r2SCAN run on Ga2AlSb3 (P3m1), (11-20) slab, 4.4 Å thick film finished: average nearest-neighbor distance ⟨d_NN⟩ = 2.610 Å, z_max − z_min of the slab's atomic positions = 2.763 Å, closest atom–atom distance = 2.603 Å
PET-MAD-S 1.6 (machine-learned potential) run on B19 WIr (Pmma), (1 0 0) slab, 8.9 Å thick film finished: surface energy γ = 2.9 J m⁻²
PBEsol run on Ti2N2O (Cmc21), (0 1 0) slab, 6.0 Å thick film finished: electron affinity = 2.7 eV
PBE run on ScBN2 (C2/m), (001) surface, 4.9 Å film finished: density of states within about 0.2 eV of the Fermi energy = 0.152 states/eV per atom
PW91 run on indium monotelluride (P63/mmc), two-dimensional crystal, 2-layer finished: theoretical electronic band gap = 0.9 eV [lab value: InTe (P63/mmc): band gap = 2.1 eV (film, 1 layer, scanning tunnelling spectroscopy)]
PBE+D3(BJ) run on ordered W0.5Mo0.5STe (Pm), substitutional antimony on the sulfur site (Sb(S)) (site 4 of 4), 12.5% Sb doping finished: lattice parameter a = 6.241 Å, unit cell dimension b = 3.217 Å, lattice parameter c = 13.04 Å, ⟨d⟩ from the doped site to its 3 NNs = 2.721 Å, per-atom volume change ΔV/V_0 = 1.260 %
PBE run on chalcopyrite copper indium diselenide, (1 1 0) slab, 8.3 Å thick film finished: electron affinity = 4.4 eV [lab value: CuInSe2 (chalcopyrite, I-42d): electron affinity = 4.6 eV (300 K)]
PBEsol run on CdZn4Te5 (I-4m2), (100) surface, 6.6 Å film finished: E_vac − E_VBM = 5.2 eV
PBEsol run on Si2CO6 (C2), neutral missing oxygen atom (v(O)) (site 3 of 3), 36-atom supercell finished: mean outward displacement of first-shell atoms from the defect site = -0.251 Å, largest host-atom relaxation distance = 0.358 Å
PBE run on Cd2Zn5O7 (R3m), neutral Zn vacancy (site 2 of 5), 42-atom cell, from the pure elements finished: energy of formation = 5.4 eV
PBE run on molybdenum digermanide (Pnma), (0 1 0) slab, 5.2 Å thick film finished: average nearest-neighbor distance ⟨d_NN⟩ = 2.531 Å, z_max − z_min of the slab's atomic positions = 3.973 Å, closest atom–atom distance = 2.447 Å
HSE06 run on Sn3S2Se4, two-dimensional crystal finished: electron affinity = 5.0 eV
PET-OMat-S (machine-learned potential) run on Na2PdAuPb2 (F222) finished: volume = 24 Å3/atom
LDA run on FeCoNi (Imm2), (0 1 0) slab, 5.2 Å thick film finished: work function = 5.1 eV
PBE+D3(BJ) run on HfZr2S2Se4 (P3m1), substitutional arsenic on the selenium site (As(Se)) (site 3 of 4), substitution level 1/16 finished: lattice parameter a = 3.692 Å, lattice parameter c = 17.61 Å, ⟨d⟩ from the doped site to its 3 NNs = 2.675 Å, per-atom volume change ΔV/V_0 = -1.553 %
PBEsol run on Cu, (0001) film, about 10 Å thick finished: lattice parameter a = 2.524 Å, average nearest-neighbor distance ⟨d_NN⟩ = 2.524 Å, thickness between the outermost atoms = 8.259 Å